First-principles data

- Au₅Zn₂Ga₂, (001) surface slab, ≈10-Å-thick layer with the outermost Au substituted by Ag, indices in the ordered crystal's lattice basis: HSE06 computed band-gap energy 0.0 eV
- trigonal CdCo₂F₆ (10-10) surface (P-31m), d_slab = 9.0 Å: HSE06 computed band-gap energy 3.9 eV
- CaMgNbN3 (C2): TPSS computed band-gap energy 1.3 eV
- Ru6Al5P (Immm), (001) surface, 12.5 Å film: HSE06 computed band-gap energy 0.0 eV
- rhombohedral Ni₂AgSn₄ (R-3m): BEEF-vdW computed band-gap energy 0.0 eV
- orthorhombic TiW₅AlCu (Pmm2): HSE06 computed band-gap energy 0.0 eV
- trigonal RbNaPb₂As₂ (P3m1): HSE06 computed band-gap energy 0.5 eV
- tetragonal CaAu₄Cd₂ (I4/mmm): HSE06 computed band-gap energy 0.0 eV
- tetragonal YbVO₄ (110) surface (I4₁/amd), d_slab = 4.9 Å: r2SCAN (remark: 4f levels left out) computed band-gap energy 3.5 eV; vs measured: YbVO4 (I41/amd): optical gap = 3.79 eV (at an unstated temperature, by optical absorption, on a single crystal)
- K2PtH4 (P42/mnm): HISS computed band-gap energy 4.8 eV
- monoclinic MgGe₂O₅ (C2/c): ωB97X computed band-gap energy 9.6 eV
- RhPt2Al3, (110) film, about 8 Å thick, with Ti for the outermost Al: HSE06 computed band-gap energy 0.0 eV
- LaInSe2 (Pmc21): HSE06 computed band-gap energy 0.3 eV
- orthorhombic Cd₂SnSiP₄ (Ama2): SG4 computed band-gap energy 0.0 eV
- monoclinic Sr₂ZnO₃ (C2/c): PBEsol computed band-gap energy 2.6 eV
- trigonal V₂Ru (10-10) surface (P-3m1), d_slab = 10.9 Å: r2SCAN+D3(BJ)-ATM+SOC computed band-gap energy 0.0 eV
- tetragonal IrRh₂Al₃ (P4/mmm): PBEsol computed band-gap energy 0.0 eV
- monoclinic In₃GaSe₃S (Cm): rev-vdW-DF2 computed band-gap energy 0.2 eV
- monoclinic Ba₂ThCu₂Se₅ (010) surface (C2/m), d_slab = 4.2 Å: r2SCAN computed band-gap energy 2.0 eV
- trigonal Sc₂S₃ (P-3m1), 2D sheet, thickness of 3 layers: rev-vdW-DF2 computed band-gap energy 1.6 eV; vs measured: bulk Sc2S3 (Fddd): band gap = 2.8 eV
- trigonal Ce₂N₂Se (10-11) surface (P-3m1), d_slab = 9.1 Å: HSE06 computed band-gap energy 1.5 eV
- cubic Ba₂CaWO₆ (110) surface (Fm-3m), d_slab = 8.9 Å: HSE06 computed band-gap energy 3.7 eV; vs measured: bulk Ba2CaWO6 (I4/m): band gap = 3.6 eV (powder, diffuse reflectance)
- trigonal ZrTa₃Al₂C₂ (11-20) surface (P3m1), d_slab = 7.8 Å: HSE06 computed band-gap energy 0.0 eV
- BaSnBi₂, (001) surface slab, ≈9-Å-thick layer with the outermost Bi substituted by As, indices in the ordered crystal's lattice basis: rMS-RPBEl computed band-gap energy 0.0 eV
- monoclinic TiZr₂N (C2/m): OFR2 computed band-gap energy 0.0 eV
- Mn4Co8Si3Ge (Pm-3m): PBEsol+DMFT computed band-gap energy 0.0 eV
- Cs2MnBr6 (Fm-3m), (111) surface, 12.2 Å film: HSE06 computed band-gap energy 1.4 eV
- monoclinic TlNbOF₄ (100) surface (C2), d_slab = 13.9 Å: HISS computed band-gap energy 5.2 eV
- orthorhombic CsKC₂ (010) surface (Pnma), d_slab = 14.6 Å: HSE06 computed band-gap energy 3.4 eV
- monoclinic HfTiSnSe₂S₄ (Cm): HSE06+D3 computed band-gap energy 1.0 eV
- Ba2O (P4/nmm), (100) surface, 12.6 Å film: HSE06 computed band-gap energy 0.0 eV
- HfNbCSn (P-3m1): PBEsol computed band-gap energy 0.0 eV